Computed values

Q: What does r2SCAN give for CsHgAs3O6 (space group R3) (+2% biaxial strain in (0001), no Poisson relaxation)?
A: The computed band gap Eg is 1.68 eV.

Task: estimate the vdW-DF-C09 result for Ru4GeSi3 (space group R3) (keeping the Ni4GeSi3 lattice) (remark: doubtful: the gap is so narrow that the bands may be crossed or inverted).
Answer: computed band gap Eg 0.12 eV

Task: estimate the LDA result for ZnCd3Te4 (space group P-43m) (uniaxial strain ∥ [110]: -2.4%).
Answer: computed band gap Eg 0.67 eV

Experiment gives LuPO4 (I41/amd) an optical gap of 8.6 eV (host exciton creation energy).
Task: estimate the PBEsol result for zircon-type LuPO4 (space group I41/amd).
Answer: computed band gap Eg 6.09 eV